First-principles data

Compound, Symmetry, Case, expt., Method, Remark, Result
MgZr₃N, Pmmm, uniaxial [100] strain of -1.2%, -, MN15-L, -, density of states within about 0.2 eV of the Fermi level 0.571 states/eV per atom
pyrite-type SiO2, Pa-3, -, "SiO2 (amorphous, fused quartz): refractive index = 1.46 (visible); SiO2 (phase not stated): electronic permittivity = 2.3 (square of refractive index); SiO2 (quartz (amethyst), P3121): size of the birefringence = 0.009 (single crystal)", GGA-PBEsol, -, lowest optical phonon at the zone centre (negative if imaginary) 320.9 cm⁻¹; mean electronic relative permittivity 4.064; long-wavelength refractive index (mean over directions) 2.016; birefringence (extraordinary less ordinary index) 0.000
InAl4NAs4, R3m, -, -, B1WC, -, theoretical band gap 0.56 eV
Ni3CuN, Pm-3m, -, -, GGA-PBEsol, -, lowest optical phonon at the zone centre (negative if imaginary) 165.0 cm⁻¹
ordered Ca₃Mg₀.₅Cd₁.₅Al, I4mm, -, -, r²SCAN, -, density of states within about 0.4 eV of the Fermi level 0.559 states/eV per atom
Mg2RuGa3, R-3m, -, -, SevenNet-l3i5 (machine-learned potential), -, lowest optical phonon at the zone centre (negative if imaginary) 40.16 cm⁻¹
Pb2Nb2O7, Cmc21, -, -, r2SCAN+rVV10, -, mean electron effective mass 1.22 electron masses
BaS₃, P-42₁m, (001) plane strained biaxially by +1.5%, -, GGA-PBEsol, -, "energy relative to the unstrained cell 2.639 meV/atom; mean in-plane stress, positive in tension 1.218 GPa"
K₂SeO₄, I4/mmm, -, K2SeO4 (Pnma): volume = 17.19 Å³/atom (diffraction), MACE-MPA-0 (machine-learned potential), -, volume 16.1 Å³ per atom
VSe₂, R3m, -, -, PBEsol+SOC, -, "density of states within about 0.2 eV of the Fermi level 0.464 states/eV per atom; largest spin moment on one atom 0.836 μB; largest orbital moment on one atom, in size 0.003 μB"
VRuPtAu, Pmmm, -, -, MACE-MPA-0 (machine-learned potential), -, bulk modulus 234 GPa
A15 Ta₃Pt, -, -, -, MACE-MPA-0 (machine-learned potential), -, shear modulus (Hill average) 105.1 GPa; Young's modulus (Hill average) 282.9 GPa; elastic constant C11 493.6 GPa; elastic constant C12 210.6 GPa; elastic constant C44 86.06 GPa; Poisson's ratio (Hill average) 0.345
1T-PdS₂, -, -, "PdS2 (Pbca): highest zone-centre phonon = 482 cm⁻¹ (film, 10 nm, polarized Raman)", r2SCAN+rVV10, without LO-TO splitting, highest zone-center phonon frequency 328 cm⁻¹
ordered MoSe₀.₂₅Te₁.₇₅, Cm, -, -, r2SCAN+rVV10, -, hole mass (harmonic mean over directions) 1.593 m_e
RuAg, P3m1, -, -, r²SCAN, -, volume 15.4 Å³ per atom
Sc₂RhPt, P4/mmm, -, -, r²SCAN, -, density 9.398 g/cm³; mean distance to the nearest neighbour 2.807 Å; lattice constant a 3.247 Å; lattice constant c 6.503 Å; mean distance from the Pt site to its 14 nearest neighbours 3.007 Å
NaCa₂PO, P4/mmm, -, -, SOGGA, -, bulk modulus 66 GPa
PbMg₄SeTe₄, I4/mmm, P = 4 GPa, -, AM05, -, theoretical smallest direct gap 0.790 eV
Ag2Pd2Al3, Imm2, -, -, r²SCAN, doubtful: the cell and its end members may not have kept one structure, energy of mixing from Ag4Al3 and Pd4Al3 in the Immm structure -29.72 meV/atom
CsTlCu₂Br₂Cl₂, C2, -, -, HSEsol+SOC, -, hole mass (harmonic mean over directions) 1.478 m_e; highest zone-centre vibration of the computed cell 394.9 cm⁻¹
stannite-type Cu₂ZnSnS₄, -, uniaxial [100] strain of +1.5%, "unstrained Cu2ZnSnS4 (I-42m): thermal conductivity = 3 W/(m K) (300 K, measured total conductivity of a poor electrical conductor)", r²SCAN, -, lowest optical phonon at the zone centre (negative if imaginary) 74.18 cm⁻¹; mean lattice thermal conductivity at 300 K 9.589 W/(m K); lattice thermal conductivity across the c axis at 300 K 10.06 W/(m K); lattice thermal conductivity along the c axis at 300 K 8.645 W/(m K); mean lattice thermal conductivity at 300 K with a single isotope of each element 9.707 W/(m K)
AgSeF₆, Fm-3m, -, -, DFT-LDA, -, lowest optical phonon at the zone centre (negative if imaginary) -36.37 cm⁻¹
NaCd₂GaO₄, I-42m, with the lattice vectors of AgCd₂GaO₄, -, MACE-MPA-0 (machine-learned potential), without LO-TO splitting, highest zone-center phonon frequency 580 cm⁻¹
LaCuGe, P-6m2, -, -, WC, -, theoretical band gap 0.00 eV